Calculated properties

As measured, unstrained CaMoO4 (I41/a) has a band gap of 3.87 eV (powder, optical band gap). Calculations on scheelite-type calcium molybdate (I4₁/a) (uniaxial strain ∥ [110]: +1.5%) with r2SCAN0 yield a calculated energy band gap of 6.1 eV. With DFT (PBEsol), we obtain for wolframite-type scandium tantalate (uniaxial strain ∥ [100]: -1%) an elastic strain energy of 0.562 meV/atom and a uniaxial stress (tension positive) of -1.532 GPa. Calculations on Sc₂GeTe₄ (R3̄m) with rVV10 yield a calculated energy band gap of 0.0 eV. With HSE06+D3, we obtain for Mg₄BrClI₆ (Cm) a cell volume per atom of 33 Å³/atom. Calculations on ZrMoN (P4/nmm) with DFT (PBEsol) yield an electronic density of states near the Fermi level (within about 0.2 eV) of 0.434 states/eV per atom, a polycrystalline shear modulus in the Voigt-Reuss-Hill approximation of 144.2 GPa, a polycrystalline Young's modulus (Hill) of 365.6 GPa, an elastic stiffness coefficient c11 of 465.6 GPa, an elastic stiffness coefficient c12 of 161.3 GPa and an elastic stiffness coefficient c13 of 158.0 GPa. With HSEsol+SOC, we obtain for Cs2GeP2 (Ibam) (-3.6% biaxial strain in the (100) plane) a calculated energy band gap of 1.8 eV. Calculations on BaSrLaRuO6 (R3) (+3% uniaxial strain along [11-20]) with DFT (PBEsol) (remark: not the ground state; without LO-TO splitting) yield an ω_max(Γ) of 709 cm⁻¹. Calculations on GaAlB₂N₄ (Pm) (-1.5% isotropic strain within the (010) plane) with DFT (r2SCAN) yield a cell volume per atom of 8 Å³/atom. With DFT (LDA), we obtain for ZnAlBiS (R3m) (remark: doubtful: it includes the strain energy of another functional's geometry) a formation energy from the elements of -0.3 eV per atom. Calculations on Cd2GeSiSb4 (I-4) (at 3 GPa) with MGGAC yield a calculated direct gap E_g,dir of 1.349 eV. Measurements on TiN (Fm-3m) find a volume of 9.51 Å³/atom (diffraction). With hybrid DFT (HSE06), we obtain for osbornite (titanium mononitride) a cell volume per atom of 9 Å³/atom. Calculations on Ni₅AgSn₂ (Amm2) with MACE-MPA-0 (machine-learned potential) yield a bulk modulus of 140 GPa.